First-principles data

We ran DFT (LDA) on trigonal TaZrC (#156) and found that its average volume per atom is 14.6 Å³/atom.
We ran DFT-HSE06 on hexagonal RhP (#194) (remark: without LO-TO splitting) and found that its ω_max(Γ) is 344 cm-1.
We ran r2SCAN+D3(BJ) on monoclinic Sc₃AsS₂Se₄ (#8) and found that its lattice parameter along the a axis is 18.59 Å, its b-axis length is 3.744 Å, its unit cell dimension c is 6.556 Å, its D_calc is 4.320 g/cm3, its mean distance to the closest neighbouring atom is 2.538 Å and its lattice angle β of the conventional cell is 96.61 degrees.
We ran r2SCAN+D4 on monoclinic SrZn₂Cl₄F₂ (#12) and found that its average volume per atom is 21.2 Å³/atom.
We ran DFT-PBEsol on γ-TeO₂ (-2.4% uniaxial strain parallel to [100]) and found that its E(ε) − E(0) is 1.350 meV/atom and its uniaxial stress σ (positive in tension) is -1.174 GPa.
When orthorhombic HfZrCoNi (#38) is calculated with DFT (LDA), the density of electronic states g(E) within roughly 0.2 eV on either side of the Fermi level is 0.809 states/eV per atom and the average electron speed at the Fermi level is 3.004 10⁵ m/s.
We ran DFT-HSE06 on BaTa2O6 (P-31m) (+3% biaxial strain in the (11-20) plane) and found that its calculated band-gap energy is 5.86 eV. Experimentally, unstrained BaTa2O6 (orthorhombic) has a band gap of 4.1 eV.
When orthorhombic WNb₂Mo₃ (#65) is calculated with mBEEF, the density of electronic states g(E) within roughly 0.2 eV on either side of the Fermi level is 0.499 states/eV per atom.
We ran PBEsol+D3(BJ) on orthorhombic Hg₄ZnSe₂Te₃ (#44) and found that its calculated band-gap energy is 0.00 eV.
We ran DFT-r2SCAN on Ta3AuZn2 (P4/mmm) and found that its lowest ω_opt(Γ) (< 0 if imaginary) is 72.32 cm-1.
When monoclinic Sn₂Ge₂Se₂STe (#6) is calculated with DFT-r2SCAN (remark: doubtful: it includes the strain energy of another functional's geometry), the formation energy per atom is -0.25 eV per atom.
We ran MS2 on MgCd4Se2Te3 (R3m) (remark: doubtful: it includes the strain energy of another functional's geometry) and found that its formation energy per atom is -0.56 eV per atom.
We ran DFT-PBEsol on trigonal Hf₃ZrGa₂C₂ (#156) and found that its lowest ω_opt(Γ) (< 0 if imaginary) is 55.20 cm-1, its phonon-limited in-plane resistivity ρab at 300 K is 13.66 μΩ-cm, its phonon resistivity ρph parallel to c at T = 300 K is 85.63 μΩ-cm, its electron-phonon coupling strength λ is 0.262 and its conduction-electron mean free path at 300 K is 9.995 nm.
When orthorhombic Ga₄BSb₅ (#44) is calculated with PET-OMAD-S (machine-learned potential), the Hill shear modulus is 30.41 GPa, the Hill-averaged Young's modulus is 76.97 GPa, the ν_VRH is 0.266, the Vickers hardness predicted by an empirical model is 4.591 GPa, the polycrystalline longitudinal elastic wave velocity vl is 4.074 km s⁻¹ and the polycrystalline shear wave velocity is 2.301 km s⁻¹.
When rhombohedral SrAgNiZn (#160) is calculated with BEEF-vdW, the average volume per atom is 23.1 Å³/atom.
We ran PET-OMAD-S (machine-learned potential) on cubic Ba₂ZrPtO₆ (#225) and found that its compression modulus is 169 GPa.
We ran optB88-vdW on orthorhombic Hf₃TiIr₄ (#44) and found that its calculated band-gap energy is 0.00 eV.
We ran MACE-MPA-0 (machine-learned potential) on trigonal MoNi₂P₂ (#164) and found that its elastic constant C44 is 78.66 GPa, its ν_VRH is 0.342, its polycrystalline longitudinal elastic wave velocity vl is 5.932 km s⁻¹, its polycrystalline shear wave velocity is 2.911 km s⁻¹ and its Debye temperature (elastic) is 413.5 K.
When C15 NbCr₂ (biaxial ε∥ = +0.5%, (001) plane) is calculated with DFT-HSE06, the density of electronic states g(E) within roughly 0.2 eV on either side of the Fermi level is 0.574 states/eV per atom, the E(ε) − E(0) is 0.322 meV/atom and the direction-averaged in-plane stress σip (positive for tension) is 0.466 GPa.
We ran DFT-PBEsol on HfIr2Ga (I4/mmm) (remark: without LO-TO splitting) and found that its ω_max(Γ) is 199 cm-1.
We ran DFT-PBEsol on W3Mo5 (Fmmm) and found that its ρ(300 K) is 5.4 μΩ-cm.
We ran revTPSS on fluorite-type AuIn₂ (+1.5% uniaxial strain parallel to [110]) and found that its average volume per atom is 23.4 Å³/atom. As measured, unstrained AuIn2 (Fm-3m) has a volume of 22.91 Å³/atom (diffraction).
We ran DFT-HSE06 on 9R-BaRuO₃ (#166) (-1.2% uniaxial strain parallel to [11-20]) (remark: doubtful: the average over energy may be far from the value at the Fermi level itself, and can even change the other way) and found that its density of electronic states g(E) within roughly 0.4 eV on either side of the Fermi level is 0.355 states/eV per atom.
When rhombohedral CsPbCl₃ (#167) is calculated with DFT-r2SCAN, the average volume per atom is 35.7 Å³/atom. In experiments on CsPbCl3 (Pm-3m), the volume is 35.22 Å³/atom (diffraction).
We ran G0W0+BSE on Sr2CaS3 (P-3m1) and found that its RI at 589 nm (incl. excitons) is 2.242.
When trigonal Cs₂ZrF₆ (#164) (cell parameters taken from Cs₂TiF₆) is calculated with MN15-L, the calculated band-gap energy is 7.94 eV.
We ran DFT-r2SCAN on BaCdF4 (Cmcm) and found that its electron effective mass is 0.55 m_0.
We ran LAK on cubic Y₃TiO (#221) (cell parameters taken from Y₃ZrO) and found that its density of electronic states g(E) within roughly 0.2 eV on either side of the Fermi level is 1.692 states/eV per atom.
We ran DFT-PBEsol on rhombohedral RhCu₅ (#155) (remark: without LO-TO splitting) and found that its ω_max(Γ) is 266 cm-1.
When cubic Zn₂Si (#225) (biaxial ε∥ = -2%, (001) plane) is calculated with DFT-HSE06, the lowest ω_opt(Γ) (< 0 if imaginary) is 133.1 cm-1.
When RuNi3Si8 (Pm-3m) (+0.8% biaxial strain in the (001) plane) is calculated with MS-B86bl, the density of electronic states g(E) within roughly 0.4 eV on either side of the Fermi level is 0.228 states/eV per atom.
We ran BEEF-vdW on orthorhombic Ti₄LiCu (#65) and found that its density of electronic states g(E) within roughly 0.4 eV on either side of the Fermi level is 0.922 states/eV per atom.